DFT results

Formula & Symmetry & Functional & Volume per atom [A^3/atom] & expt. \\
\hline
K2NiF4 & I4/mmm & DFT-PBEsol & 14.7 & volume = 14.99 Å³/atom (diffraction) \\